Q: What does PET-OMAD-S (machine-learned potential) give for the (110) surface of CaMgAgGa in F-43m (12.2 Å film)?
A: The E_surf is 0.66 J/m².

Task: estimate the DFT-r2SCAN result for a Ge substitutional on Ga (GeGa) (site 1 of 3) in monoclinic ordered In0.375Ga0.375Al0.25Sb in Cm (sublattice concentration 1/9) (remark: doubtful).
Answer: substitution energy E_sub 1.00 eV

Q: What does DFT-HSE06 give for a neutral Ni vacancy defect (VNi) (site 1 of 5) in monoclinic PtNi5GeSi5 in Pm (24 atoms per supercell)?
A: The near-Fermi-level density of states (DOS, window half-width ≈ 0.4 eV) is 0.215 states/eV per atom.

Task: estimate the DFT-r2SCAN result for Sn substituting for Sb (4-fold site) in Ru9Zn7Sb8 in Fm-3m (1 in 8).
Answer: near-Fermi-level density of states (DOS, window half-width ≈ 0.4 eV) 0.700 states/eV per atom

Task: estimate the DFT-r2SCAN result for monoclinic Ti2Ru5Al3 in P2/m.
Answer: enthalpy of formation -0.81 eV atom⁻¹

Task: estimate the DFT-r2SCAN result for In2GaN3 in Cc.
Answer: unit cell dimension a 10.28 Å, length of lattice vector b 5.941 Å and c-axis lattice parameter 6.469 Å

Task: estimate the DFT (LDA) result for hexagonal MoN in P63/mmc.
Answer: near-Fermi-level density of states (DOS, window half-width ≈ 0.4 eV) 0.452 states/eV per atom

Q: What does DFT-r2SCAN give for a (110)-oriented surface of tetragonal Sc3Ru2Cu in P4/mmm (9.1 Å slab)?
A: The work function Φ is 4.00 eV.

Q: What does r²SCAN+rVV10 give for neutral Au on the Ni site (AuNi) in cubic RhNiAuIn in F-43m (32-atom supercell, referenced to the pure elements)?
A: The E_form is 0.11 eV.

Task: estimate the mBEEF result for rhombohedral ordered Sn0.8Ge0.2Te in R-3m (remark: doubtful: it includes the strain energy of another functional's geometry).
Answer: enthalpy of formation -0.18 eV atom⁻¹

Q: What does DFT-HSE06 give for tetragonal Y2IrNi3As4 in P-4m2?
A: The near-Fermi-level density of states (DOS, window half-width ≈ 0.4 eV) is 0.318 states/eV per atom.

Q: What does DFT-PBEsol give for a (010)-oriented surface of monoclinic CaMnF6 in C2/m (8.6 Å slab)?
A: The E_surf is 0.58 J/m².

Task: estimate the DFT-r2SCAN result for a (10-10)-oriented surface of trigonal ZrNb2CN2 in P-3m1 (10.9 Å slab).
Answer: average nearest-neighbour interatomic distance 2.119 Å, distance between the top and bottom atomic planes of the slab 9.635 Å and smallest interatomic separation 2.005 Å

Q: What does DFT-PBEsol give for a Li substitutional on Au (LiAu) (9-fold site) in orthorhombic Sr3Mg4Au4 in Immm (sublattice concentration 1/12)?
A: The near-Fermi-level density of states (DOS, window half-width ≈ 0.4 eV) is 0.508 states/eV per atom.

Task: estimate the r²SCAN+D3(BJ)-ATM result for neutral F in an interstitial position (F_i) in hexagonal ordered NbW0.5Mo0.5Se4 in P-6m2 (36 atoms per supercell).
Answer: near-Fermi-level density of states (DOS, window half-width ≈ 0.4 eV) 0.242 states/eV per atom

Task: estimate the DFT-r2SCAN result for a neutral As vacancy (site 1 of 2) in GaAl2N2As in P1 (24-atom cell).
Answer: near-Fermi-level density of states (DOS, window half-width ≈ 0.4 eV) 0.117 states/eV per atom

Task: estimate the GFN1-xTB (tight binding) result for a Ni substitutional on Nb (NiNb) in hexagonal Nb3S4 in P63/m (sublattice concentration 1/12).
Answer: near-Fermi-level density of states (DOS, window half-width ≈ 0.4 eV) 1.065 states/eV per atom

Q: What does HISS give for a P substitutional on Ge (PGe) (site 1 of 5) in monoclinic Sn3Si5C3Ge5 in Pm (sublattice concentration 1/10)?
A: The near-Fermi-level density of states (DOS, window half-width ≈ 0.4 eV) is 0.111 states/eV per atom.

Task: estimate the DFT-HSE06 result for a (110)-oriented surface of monoclinic Ba2V2O7 in C2/m (6.2 Å slab).
Answer: calculated band gap 4.91 eV
As measured, bulk Ba2V2O7 (P-1) has a band gap of 3.09 eV (powder, UV-visible absorption edge).

Q: What does DFT-PBEsol give for neutral Zn on the In site (ZnIn) in tetragonal Rh2ZnIn2 in P4/mbm (30 atoms per supercell)?
A: The near-Fermi-level density of states (DOS, window half-width ≈ 0.4 eV) is 0.398 states/eV per atom.

Q: What does DFT-HSE06 give for a (010)-oriented surface of orthorhombic Nb5Te in Cmmm (6.9 Å slab)?
A: The near-Fermi-level density of states (DOS, window half-width ≈ 0.2 eV) is 0.631 states/eV per atom.

Q: What does DFT-PBEsol give for a (100)-oriented surface of orthorhombic Sr2Ni3 in Immm (6.3 Å slab)?
A: The near-Fermi-level density of states (DOS, window half-width ≈ 0.2 eV) is 1.202 states/eV per atom.

Q: What does PET-MAD-S 1.6 (machine-learned potential) give for the (0001) surface of Ir3Al4 in R-3m (20.2 Å film)?
A: The E_surf is 1.71 J/m².

Q: What does r²SCAN+D3(BJ)-ATM give for a Ru substitutional on Si (RuSi) in wurtzite-stannite Cu2HgSiS4 (sublattice concentration 1/4)?
A: The substitution energy E_sub is 1.89 eV.